First-principles data

[GGA-PBEsol] Sc2CSb (P63/mmc): average DOS within approximately ±0.2 eV of the Fermi level = 0.280 states/eV per atom
[M08-SO] ScIn3Te6 (R3): theoretical bandgap energy = 1.9 eV
[GGA-PBEsol] tetragonal BaO2 (I4/mmm), -2% uniaxial strain along [100]: V/N = 16 Å3/atom; vs observed: unstrained BaO2 (I4/mmm): volume 16.52 Å³/atom (diffraction)
[HSE] Ni2Ga2Al (P-3m1), biaxially strained by +1% in the (0001) plane, cell otherwise fixed: average DOS within approximately ±0.2 eV of the Fermi level = 0.219 states/eV per atom, strain-induced change in total energy = 2.823 meV per atom, mean biaxial stress (tension positive) = 3.143 GPa
[r2SCAN+D3(BJ)-ATM] A15 Nb3Sn (Pm-3n), +0.8% uniaxial strain along [001]: average DOS within approximately ±0.2 eV of the Fermi level = 1.308 states/eV per atom, strain-induced change in total energy = -0.249 meV per atom, stress along the uniaxial loading direction (positive for tension) = 0.316 GPa
[r²SCAN] TaNb5N6 (P-6): E_form = -1.3 eV per atom
[r²SCAN] Ti2ZrN3 (I4/mmm) (remark: without LO-TO splitting): highest optical phonon frequency at Γ = 602 cm-1
[GGA-PBEsol] cubic aluminium phosphide: mean phonon thermal conductivity κph at a temperature of 300 K = 84.99 W/(m·K), mean κ_lat of the monoisotopic crystal at T = 300 K = 84.99 W/(m·K); vs observed: thermal conductivity 92 W/(m K) (cubic)
[MACE-MPA-0 (machine-learned potential)] Rb2KTlBr4 (P2/m): bulk elastic modulus = 13 GPa
[r²SCAN] ZrGaTl2 (I4/mmm): V/N = 22 Å3/atom
[r2SCAN+rVV10] GeBi2Te4 (R-3m): V/N = 32 Å3/atom; vs observed: volume 29.61 Å³/atom (diffraction)
[DFT-LDA] ScAlO3 (R3c): effective mass of electrons = 2.69 m_e
[DFT-LDA] iron diboride (Pnma), at p = 20 GPa: theoretical Eg (direct) = 0.621 eV
[r²SCAN] BaTiMnBi2O (Pmmm) (remark: doubtful): theoretical bandgap energy = 0.0 eV
[ωB97X] cubic double perovskite strontium aluminum tantalate, -2.4% [001] uniaxial strain: theoretical bandgap energy = 10.3 eV
[r²SCAN] GaBPSb (I212121): E_form = 0.0 eV per atom